DFT results

GGA-PBE gives orthorhombic ordered Cd0.5Zn0.5S0.5Se0.5 (Pmm2, orthorhombic) ((001) in-plane biaxial strain of +1.6%, no out-of-plane cell relaxation) a hole effective mass (harmonic mean over directions) of 0.227 m_e, an energy relative to the unstrained structure of 3.874 meV atom⁻¹ and a mean biaxial stress (tension positive) of 1.760 GPa.
GGA-PBE gives trigonal yttrium scandium indium nitride YScInN3 (P3m1, trigonal) a cell parameter a of 3.357 Å, a c-axis lattice parameter of 8.045 Å, a theoretical density of 6.149 g cm⁻³ and a mean NN distance of 2.332 Å.
GGA-PBEsol predicts that alpha-CsCl (ε_biax = -1.5% in the (001) plane) has a one-third of the trace of the high-frequency dielectric tensor of 3.020, a mean long-wavelength refractive index of 1.738 and an optical birefringence (extraordinary minus ordinary) of 0.004. Measurements on unstrained CsCl (CsCl type, Pm-3m) find an electronic permittivity of 2.6 (infrared reflectivity oscillator fit). Measurements on unstrained CsCl (Pm-3m) find a refractive index of 1.619 (extrapolated to infinite wavelength, coordination number 8).
r²SCAN predicts that monoclinic NbNi2AsO7 (Cm, monoclinic) has a net spin moment of 0.00 μ_B/atom.
GGA-PBEsol gives cubic nickel silicide Ni3Si (Pm-3m, cubic) (keeping the Ni3Ge lattice) (remark: doubtful) a density of states N(E) averaged over approximately EF ± 0.2 eV of 0.487 states/eV per atom.
r²SCAN predicts that tetragonal scandium titanium nitride ScTiN2 (P4/mmm, tetragonal) (at p = 5 GPa) has a cell parameter a of 3.071 Å, a c-axis lattice parameter of 4.329 Å, a theoretical density of 4.914 g cm⁻³, a mean NN distance of 2.165 Å, a shortest Ti–X distance (X in the first shell) of 2.165 Å and a longest Ti–X distance (X = first-shell neighbor) of 2.172 Å.
GGA-PBE predicts that tetragonal Sr-Hg compound Sr3Hg2 (P4/mbm, tetragonal) has a cell parameter a of 9.113 Å, a c-axis lattice parameter of 4.492 Å, a theoretical density of 5.912 g cm⁻³ and a mean NN distance of 3.465 Å. Experiment gives it a = 8.883, c = 4.553 Å (U3Si2 type).
rev-vdW-DF2 predicts that monoclinic ordered GeS0.5Se0.5 (P21/m, monoclinic) (ε_biax = +2.4% in the (001) plane) has a cell parameter a of 4.461 Å, a b of 3.884 Å, a c-axis lattice parameter of 10.67 Å, a theoretical density of 4.603 g cm⁻³, a mean NN distance of 2.496 Å and a shortest Ge–X distance (X in the first shell) of 2.441 Å.
PET-OMat-S (machine-learned potential) predicts that tetragonal Ru-Ni-Al compound RuNiAl2 (P4/mmm, tetragonal) ((001) in-plane biaxial strain of -3%, no out-of-plane cell relaxation) has a softest optical mode frequency at q = 0 (negative if unstable) of 184.0 cm-1.
HSE06@PBE predicts that 2H-GaP ((10-10) in-plane biaxial strain of +2%, no out-of-plane cell relaxation) has a calculated Eg^dir of 2.059 eV. Measurements on GaP (P63mc) find a band gap of 2.19 eV (nanostructure, film, 10 K, photoluminescence excitation).
GW (G0W0@PBEsol) predicts that Cu2O (Pn-3m) (+2.4% biaxial strain in the (001) plane) has a calculated bandgap energy of 0.91 eV. In the lab, unstrained Cu2O (cuprite, Pn-3m) shows a band gap of 2.1 eV.
SevenNet-l3i5 (machine-learned potential) gives Cd5SeTe4 (I4/mmm) (+1% uniaxial strain along [110]) an energy relative to the unstrained structure of 0.473 meV atom⁻¹ and a uniaxial tensile stress (negative in compression) of 0.533 GPa.
PET-OMat-S+D3(BJ) (machine-learned potential) gives trigonal ordered MoS1.5Te0.5 (P3m1, trigonal) (uniaxially strained by +1.5% along [0001], zero transverse strain) (remark: without LO-TO splitting) a highest-frequency Γ mode without LO–TO splitting of 448 cm-1.
GGA-PBE predicts that Cd2AsF (P-6m2) (remark: without LO-TO splitting) has a highest-frequency Γ mode without LO–TO splitting of 231 cm-1.
HSE06@PBE predicts that wurtzite ZnO (P63mc, hexagonal) ((0001) in-plane biaxial strain of -2.4%, no out-of-plane cell relaxation) has a calculated bandgap energy of 2.67 eV. Experimentally, unstrained ZnO (P63mc) has a band gap of 3.37 eV (300 K).
GGA-PBE gives tetragonal Ni-Pd compound Ni5Pd3 (I4/mmm, tetragonal) (ε_biax = -0.5% in the (001) plane) an out-of-plane strain normal to (001) of 0.680 %.
GGA-PBE gives hexagonal ordered Si0.5Ge0.5 (P-6m2, hexagonal) (uniaxial strain ∥ [11-20]: +1.6%) (remark: without LO-TO splitting) a highest-frequency Γ mode without LO–TO splitting of 463 cm-1. Experimentally, Si0.5Ge0.5 (diamond-type random alloy, Fd-3m) has a highest zone-centre phonon of 490 cm⁻¹ (film, 300 K, Raman scattering).
HSE gives monoclinic indium scandium oxide InScO3 (C2/m, monoclinic) (keeping the InGaO3 lattice) a calculated Eg^dir of 5.217 eV.
MACE-MPA-0 (machine-learned potential) predicts that orthorhombic Ni-Au compound Ni3Au (Imm2, orthorhombic) has an atomic volume of 12.8 Å³ per atom.
GGA-PBE gives Nb4Ni2B (Fd-3m) a cell parameter a of 11.83 Å.
PBE+D3 gives a two-dimensional crystal of BN an IP of 5.82 eV.
r²SCAN predicts that monoclinic lanthanum yttrium niobium oxide LaYNb2O8 (C2, monoclinic) has a hole effective mass (harmonic mean over directions) of 1.867 m_e.
GGA-PBEsol predicts that NiAs-type CuSn (uniaxial strain ∥ [0001]: -3%) has an atomic volume of 18.0 Å³ per atom. In experiments on unstrained CuSn (P63/mmc), the volume is 19.33 Å³/atom (diffraction).
GGA-PBEsol predicts that MgCd2MnS4 (Pm) has a hole effective mass (harmonic mean over directions) of 0.506 m_e, a shear modulus (VRH average) of 16.67 GPa, a polycrystalline Young's modulus (Hill) of 45.83 GPa and a largest atomic spin magnetic moment of 4.235 μB.
GLLB-SC predicts that monoclinic ordered GaP0.5As0.5 (Cm, monoclinic) (uniaxial strain ∥ [001]: -0.8%) has a hole effective mass (harmonic mean over directions) of 0.225 m_e.
GGA-PBE gives hexagonal Ni3Ta3Ge2Si (P-6, hexagonal) a calculated bandgap energy of 0.00 eV.
PET-OMat-S (machine-learned potential) gives tetragonal GeBiSbTe4 (I-4m2, tetragonal) (at p = 1 GPa) an atomic volume of 32.4 Å³ per atom.
r²SCAN predicts that cubic TiCdO3 has a cell parameter a of 3.851 Å, a theoretical density of 6.056 g cm⁻³ and a mean NN distance of 2.085 Å. In experiments on TiCdO3 (Pm-3m), a = 3.75 Å (diffraction). In experiments on TiCdO3 (orthorhombic, Pnma), the density is 6.5 g/cm³ (298 K).
GGA-PBEsol gives tetragonal Li3PS4 (I-42m, tetragonal) (at p = 2.5 GPa) an average electron effective mass of 0.56 m_e.
SevenNet-0 (machine-learned potential) gives rhombohedral barium lanthanum tantalum oxide Ba2LaTaO6 (R-3, rhombohedral) an atomic volume of 16.6 Å³ per atom.
r²SCAN predicts that hexagonal niobium molybdenum nitride NbMoN2 (P-6m2, hexagonal) (shear strain of +6.75% between the [0001] and [1-100] directions) has a calculated bandgap energy of 0.00 eV.
r²SCAN+rVV10 gives W4SeS7 (Cm) (-3% biaxial strain in the (100) plane) a hole effective mass (harmonic mean over directions) of 0.830 m_e.